Simulation summary

Crystal & Space group & System & Functional & Remark & Result & measured \\
\hline
CS14 & R-3m & biaxial ε∥ = -1.5%, (0001) plane & HSE06+D3 & - & average volume per atom 27.3 Å3/atom & unstrained CS14 (R-3m): volume = 25.30 Å³/atom (diffraction) \\
AsOFCl2 & P2_1/c & - & HSE06+D3 & - & theoretical energy band gap 4.97 eV & - \\
W6Ti7O30 & P3 & - & r2SCAN+rVV10 & - & ΔHf -2.75 eV per atom & - \\
PbSn3Zn6Sr3Ge2 & Fmm2 & - & r2SCAN meta-GGA & - & N(E) within ~0.4 eV of EF 0.250 states/eV per atom & - \\
ordered Mn3Si0.5Ge0.5C & I-42m & +3% equibiaxial strain in (001), other strain components zero & PBEsol+DMFT & - & largest long-lived d-shell local moment in the paramagnetic state 2.462 μ_B; maximum short-time (τ = 0) d-shell moment 2.955 μ_B & - \\
Ag2TeCl6 & R-3 & biaxial ε∥ = +0.5%, (11-20) plane & rev-vdW-DF2 & - & average volume per atom 25.5 Å3/atom & - \\
C8H2Cl4O4 & C2/m & - & HSE06+D3 & - & minimum first-shell distance around Cl 1.701 Å; d_max from Cl to its first coordination shell 1.701 Å & - \\
Zn2Cu2AgAu2 & C2/m & - & PET-OMat-S (machine-learned potential) & - & Voigt–Reuss–Hill shear modulus 25.94 GPa; VRH Young's modulus 72.28 GPa; ν (Hill average) 0.393; longitudinal acoustic velocity (polycrystalline average) 3.517 km/s; polycrystalline transverse sound velocity 1.474 km/s; θD from the mean sound velocity 200.8 K & - \\
GaZn8Ti10Ge & I4/mmm & - & HSE06 hybrid DFT & - & N(E) within ~0.4 eV of EF 0.669 states/eV per atom & - \\
ordered K2LiAl0.5Ga0.5P2 & I222 & pressurized to 6 GPa & HSE06 hybrid DFT & - & theoretical energy band gap 2.72 eV & - \\
AgInSn & F-43m & - & DFT (PBEsol) & - & average volume per atom 25.1 Å3/atom & - \\
ZnCdMgSe3 & P6_3mc & pressurized to 3 GPa & r2SCAN meta-GGA & - & optical absorption threshold at 10 per micron 3.327 eV; power reflection coefficient at 589 nm 19.96 %; optical constant n at 589 nm 2.606; extinction coefficient at 589 nm 0.148; optical constant n at 193 nm 2.453; extinction coefficient at 193 nm 1.619 & - \\
MnVBaP2 & I-4m2 & - & r2SCAN meta-GGA & doubtful: the cells may be in different spin or electronic states, so their differences needn't come from the stated change; without LO-TO splitting & highest phonon wavenumber at q = 0 (without LO–TO splitting) 377 cm⁻¹ & - \\
ordered NaIn0.5Al0.5Se2 & I-4 & - & DFT (PBEsol) & - & elastic tensor component C13 25.09 GPa; elastic tensor component C33 21.65 GPa; elastic tensor component C44 14.36 GPa; ν (Hill average) 0.365; longitudinal acoustic velocity (polycrystalline average) 3.117 km/s; polycrystalline transverse sound velocity 1.436 km/s & - \\
Ag6AsPS6 & R3 & - & PBEsol+D3(BJ) & doubtful: it relaxed to a cell whose proportions differ from the given one's by over 8% & ΔHf -0.19 eV per atom & - \\
FeCo2In & P4/mmm & - & r2SCAN meta-GGA & - & net magnetization 1.34 μB/atom & - \\
SnHf3C2 & P6_3/mmc & lattice fixed to that of Hf3GaC2 & r2SCAN meta-GGA & - & mean nearest-neighbor separation 2.360 Å; average Sn-site bond length (12 nearest neighbors) 3.137 Å & - \\
M'-LuTaO4 & P2/c & -1% biaxial strain in the (100) plane & DFT (PBEsol) & - & theoretical min. direct gap 4.250 eV & - \\
Au2Cr & I4/mmm & - & r2SCAN+rVV10 & - & theoretical energy band gap 0.00 eV & - \\
MoTlCl6 & Fm-3m & - & r2SCAN meta-GGA & - & net magnetization 0.12 μB/atom & - \\
MgGeP2 & I-42d & - & SevenNet-l3i5 (machine-learned potential) & - & average volume per atom 22.6 Å3/atom & - \\
D024 Pd3Hf & P6_3/mmc & - & optPBE-vdW & - & N(E) within ~0.4 eV of EF 0.168 states/eV per atom & - \\
Au3Ba6Sb2As & C2/m & C2/m atomic arrangement & PET-OMat-S (machine-learned potential) & - & polycrystalline transverse sound velocity 1.471 km/s; θD from the mean sound velocity 149.5 K & - \\
MgSe2 & P6_3/mmc & - & rev-vdW-DF2 & doubtful: the cell's symmetry or starting geometry may have kept it from a lower structure & N(E) within ~0.2 eV of EF 0.632 states/eV per atom; E − E(Pa-3) 528.8 meV per atom & - \\